Computed values

We ran SevenNet-l3i5 (machine-learned potential) on MgSc2SnO6 (#146) and found that its energy of formation is -2.78 eV/atom.
We ran rSCAN on γ-ZrH (P42/mmc) (+0.8% biaxial strain in the (001) plane) and found that its theoretical band gap is 0.00 eV.
We ran PBEsol on scheelite-type BaWO4 (#88) (-2.25% equibiaxial strain in (001)) and found that its energy relative to the unstrained cell is 6.808 meV/atom and its mean in-plane stress, positive in tension is -2.714 GPa.
We ran PBEsol on MgSc2Rh (P4/mmm) (remark: doubtful) and found that its density of states within about 0.2 eV of the Fermi level is 0.827 states/eV per atom and its mean Fermi velocity is 2.713 10⁵ m/s.
When ZrCoPtAl (#216) (cell parameters taken from TiCoPtAl) is calculated with PBEsol, the reflectance at 589 nm is 46.27 %, the refractive index at 589 nm is 3.916, the extinction coefficient at 589 nm is 2.233, the refractive index at 193 nm is 1.999 and the extinction coefficient at 193 nm is 2.041.
When NpNi2Ge2 (#139) is calculated with PBEsol, the volume is 15.5 Å³/atom.
When In3GaSe3S (#160) is calculated with r2SCAN (remark: doubtful: it includes the strain energy of another functional's geometry), the energy of formation is -0.67 eV/atom.
When BiAlPAs (#25) is calculated with r2SCAN, the theoretical band gap is 0.00 eV.
When CoNi7 (#225) (-1.5% equibiaxial strain in (001)) is calculated with MVS, the density of states within about 0.2 eV of the Fermi level is 1.382 states/eV per atom, the spin polarisation near the Fermi level is -83.46 % and the largest spin moment on one atom is 1.937 μB.
We ran LAK on Sr4SiGeO8 (#65) and found that its mean electron mass is 0.44 m_e.
We ran MACE-MPA-0 (machine-learned potential) on Zn7CuO8 (#123) and found that its volume is 10.1 Å³/atom.
When Ti4CoNiAl5 (#6) (-2% equibiaxial strain in (010)) is calculated with HISS, the theoretical band gap is 0.00 eV.
When MnFe8Pd2Ni (#25) is calculated with HSE06 (remark: doubtful: the cell isn't fully relaxed), the theoretical band gap is 0.00 eV.
We ran PBEsol on Cs2PtI6 (Fm-3m) and found that its volume is 39.9 Å³/atom. Measurements on it find a volume of 38.59 Å³/atom (diffraction).
We ran HSE12s on cubic perovskite SrNiO3 and found that its density of states within about 0.2 eV of the Fermi level is 0.217 states/eV per atom.
When SnTe3 (#129) (initial symmetry P4/nmm) is calculated with vdW-DF-cx, the density of states within about 0.2 eV of the Fermi level is 0.472 states/eV per atom.